Calculations on CoFe [P-6m2, #187] ([0001], [11-20] shear strain component = +6.75%) with PBE (remark: not the ground state) yield a magnetic moment of 2.05 μ_B/atom. Measurements on unstrained CoFe (Pm-3m) find a saturation moment per atom of 2.5 μB (0 K).
Calculations on Na2MnGe2O6 [Fdd2] with PBE+U yield a magnetic moment of 0.46 μ_B/atom.
With PBE, we obtain for rutile-type iron(II) fluoride ([110], [001] shear strain component = +2.25%) a magnetic moment of 0.00 μ_B/atom. As measured, FeF2 (amorphous) has a saturation moment per atom of 1.3 μB (film, approximate; saturated at high field, below 21 K, magnetization).
Calculations on MnFePtPd [Cmmm, #65] (keeping the MnFePtNi lattice) with LDA yield a magnetic moment of 1.07 μ_B/atom.
Calculations on Cr2Te3 [R-3] (+1% biaxial strain in the (11-20) plane) with LDA yield a magnetic moment of 1.21 μ_B/atom. Measurements on unstrained CrTe1.5 (alloy, P-31c) find a saturation moment per atom of 0.72 μB (5 K, magnetisation isotherm).
With LDA, we obtain for VSn2S6 [P-3m1, #164] a magnetic moment of 0.12 μ_B/atom.
With HSE06, we obtain for α-Sr2VO4 a magnetic moment of 0.14 μ_B/atom.
With PBE, we obtain for CrFeGa2 [P4/mmm, #123] (uniaxial strain ε = +2.4% along [110]) a magnetic moment of 0.00 μ_B/atom.